{"formula": "alpha-Fe", "xc": "PBEsol", "C12 [GPa]": 169.5, "C44 [GPa]": 122.4, "maximum local spin moment [μB]": 2.102, "experiment": "C12 141 GPa (α, bcc, single crystal, 298 K), C44 112 GPa (bcc, extrapolated to 0 K), ordered moment 2.2 μB (for Fe, neutron scattering)"}
{"formula": "fcc Ni", "xc": "PBE", "C12 [GPa]": 157.1, "C44 [GPa]": 128.1, "maximum local spin moment [μB]": 0.665, "experiment": "C12 147 GPa (fcc, single crystal), C44 125 GPa (cubic, single crystal, 298 K), ordered moment 0.6 μB (for Ni, reduced to saturation at 0 K)"}
{"formula": "β-Co", "xc": "LDA", "C12 [GPa]": 218.6, "C44 [GPa]": 180.8, "maximum local spin moment [μB]": 1.546, "VRH Poisson's ratio": 0.295, "polycrystalline P-wave velocity [km/s]": 6.735, "S-wave velocity of the polycrystalline material [km/s]": 3.631, "experiment": "C12 160 GPa (298 K), C44 92 GPa (298 K), Poisson's ratio 0.337 (β (fcc), 298 K); Co (P63/mmc): longitudinal speed of sound 5.73 km/s (298 K), transverse speed of sound 3.1 km/s (293 K); Co (cubic close-packed (fcc), nanocrystalline, Fm-3m): ordered moment 1.8 μB (film, 21.6 nm, for Co, 300 K, SQUID magnetometry)"}